Calculated properties

FeMn (Pm-3m, no. 221), (110) face, 9.7 Å thick by LDA (remark: doubtful) -> density of states within about 0.2 eV of the Fermi energy 1.268 states/eV per atom, spin polarisation of the electronic states near the Fermi level 44.23 %, largest local magnetic moment (spin contribution) 2.668 μ_B
Ba3Sr (Fm-3m), (110) surface, 6.8 Å film by PBE (remark: doubtful: it includes the strain energy of another functional's geometry) -> surface formation energy 0.32 J/m^2
OsSb2, (100) thin film, thickness ≈ 9 Å, As substituted for the outermost Sb by r2SCAN -> work function 4.93 eV
cubic CaTiO3 (Pm-3m), neutral Ca vacancy, 40-atom cell, from the pure elements by PBE (remark: doubtful: it includes the strain energy of another functional's geometry) -> E_form 7.96 eV
C2GeSi2Sn (Cm, no. 8) by PET-OMAD-S (machine-learned potential) -> Debye temperature from elastic constants 509.0 K
O6Sr2TiZr (I4/m, no. 87), tantalum on the zirconium site, substitution level 1/4 by optB88-vdW (remark: doubtful: it includes the strain energy of another functional's geometry) -> ΔE_sub 1.47 eV
As2STe2 (C2/m, no. 12) by HSE06@PBE -> calculated direct gap Eg,dir 0.734 eV
beta-N4Sn3 (P6_3/m, no. 176), (0001) face, 6.9 Å thick by PBEsol+D3 (remark: doubtful: it includes the strain energy of another functional's geometry) -> surface formation energy 1.69 J/m^2
WMo (Cmmm), (010) surface, 11.1 Å film by PBE -> density of states within about 0.2 eV of the Fermi energy 0.746 states/eV per atom
LaAuAl3 (I4mm), neutral Al-on-Au antisite, 25-atom cell by PBE -> density of states within about 0.4 eV of the Fermi energy 0.269 states/eV per atom
zinc-blende SiGe (F-43m), (110) surface, 11.7 Å film, hydrogen-capped by r2SCAN -> nucleus-to-nucleus film thickness excluding hydrogen atoms 9.746 Å, shortest distance between non-H atoms 2.383 Å
BaSi2 (P6/mmm, no. 191) by r²SCAN+D3(BJ) -> density of states within about 0.4 eV of the Fermi energy 0.486 states/eV per atom
GeO4Sn (P2_1/c, no. 14), neutral oxygen-site vacancy (next to 1 Ge and 2 Sn), 24-atom host supercell, chemical potentials taken from the elemental phases by SevenNet-0 (machine-learned potential) -> E_form 2.97 eV
MnP-type PdSi (Pnma), (010) surface, 3.5 Å film by revPBE (remark: doubtful: it includes the strain energy of another functional's geometry) -> surface formation energy 1.31 J/m^2
Mn4Fe8Co3Ni (I4mm) by r2SCAN -> magnetization M 2.60 μB per atom
O3S3Y4 (Pm, no. 6) by PBE -> calculated bandgap 2.26 eV
gray tin (Sn) by r2SCAN -> length of lattice vector a 6.568 Å; vs measured: a = 6.5 Å (α (gray tin), diamond, 286 K)
GePt2SiTi2 (R3m, no. 160), (11-20) face, 4.2 Å thick by r2SCAN -> valence band maximum below the vacuum level 4.23 eV
S4SiTi (P-4m2, no. 115) by PBE+D3(BJ) -> length of lattice vector a 3.435 Å, lattice parameter c 10.94 Å, D_calc 2.627 g/cm³, average distance from each atom to its closest neighbor 2.216 Å, Ti–neighbour distance averaged over the 4 closest atoms 2.259 Å
SnSi2 (P3m1), neutral Si vacancy (next to 1 Si and 3 Sn), 24-atom cell by optB88-vdW (remark: doubtful) -> total spin moment per cell 0.229 μ_B, largest local magnetic moment (spin contribution) 0.119 μ_B
η2-AlCu (C2/m, no. 12), neutral aluminum-site vacancy (next to 6 Al and 6 Cu), calculated in a cell of 30 atoms by r2SCAN -> density of states within about 0.4 eV of the Fermi energy 0.226 states/eV per atom
As2BiO10Sb (P-1, no. 2), neutral oxygen-site vacancy (site 2 of 5), calculated in a cell of 28 atoms by PBE0@PBE -> calculated ε(lowest unoccupied) − ε(highest occupied) 2.274 eV
Al2B3GaN3P3 (P-62m, no. 189), lead on the aluminum site, substitution level 1/6 by PBE+D3 (remark: doubtful: it includes the strain energy of another functional's geometry) -> ΔE_sub 4.30 eV
GeO2 (C2, no. 5), antimony on the germanium site (site 2 of 3), substitution level 1/8 by PW91 -> total spin moment per cell 1 μ_B, largest local magnetic moment (spin contribution) 0.186 μ_B
HfTi2N3 (I4/mmm), B substituting for N (next to 4 Hf and 2 Ti), 1 in 15 by SevenNet-0 (machine-learned potential) -> ΔE_sub 2.88 eV
mackinawite (FeS), nanosheet, 1 layer thick by rVV10 -> cleavage energy Ecl 0.47 J/m^2
GeO4Si (Cmmm, no. 65) by HSE06@PBE -> calculated width of the largest electronic gap close to EF 4.640 eV, calculated ε(lowest unoccupied) − ε(highest occupied) 4.640 eV
CsKS (F-43m, no. 216), (110) face, 5.5 Å thick by RPBE -> surface formation energy 0.16 J/m^2
corundum-type Ti2O3 (R-3c) by SCAN (remark: doubtful) -> density of states within about 0.4 eV of the Fermi energy 0.448 states/eV per atom
Ag, (0001) film, about 7 Å thick, with Pd for the outermost Ag by WC -> calculated bandgap 0.00 eV
BN (P-6m2, no. 187), nanosheet, 1 layer thick by non-SCC DFTB+LJ (tight binding) -> calculated bandgap 3.95 eV; vs measured: BN (P-6m2): optical gap = 6.15 eV (nanostructure, 1 layer, 4 K, deep-UV reflectance contrast)
2H-CdI2 (P-3m1), sheet, 1 layer by PET-OMAD-S+D3(BJ) (machine-learned potential) -> E_form -0.77 eV/atom